Within PBE, carbon incorporated on the nitrogen sublattice (next to 6 Al) in AlGaN₂ [R3̄m, #166] (dopant: C, 25%) is found to have a calculated occupied-unoccupied gap of 0.000 eV.
Within MACE-MPA-0 (machine-learned potential), CuCa₂O₂Cl₂(100) [I4/mmm, #139] (9.6 Å thick layer) is found to have a surface energy per unit area of 0.81 J m⁻².
Within PBEsol, the (100) surface of Au3In [I4/mmm] (8.3 Å film) is found to have a surface energy per unit area of 1.03 J m⁻².
As measured, Ni (Fm-3m) has a volume of 10.94 Å³/atom (293 K, diffraction). Ni [Fm-3m] was studied in revTPSS (remark: doubtful: the cell isn't fully relaxed), where its cell volume per atom equals 10.4 A^3/atom.
Within r²SCAN, chalcopyrite GaAgS₂(110) [I4̄2d, #122] (10.0 Å thick layer) is found to have an electron affinity χ of 4.08 eV.
body-centered cubic Sr(110) (16.5 Å thick layer) was studied in PBEsol, where its surface energy per unit area equals 0.40 J m⁻².
SnGeO₄(110) [I4₁md, #109] (6.9 Å thick layer) was studied in LDA (remark: doubtful: it includes the strain energy of another functional's geometry), where its surface energy per unit area equals 1.36 J m⁻².
A neutral Se vacancy (site 3 of 4) in MoSSe [P3m1] (36-atom cell) was studied in PBE+D3(BJ), where its average outward displacement of the defect's nearest neighbors equals -0.029 Å and its maximum atomic displacement in the host lattice equals 0.035 Å.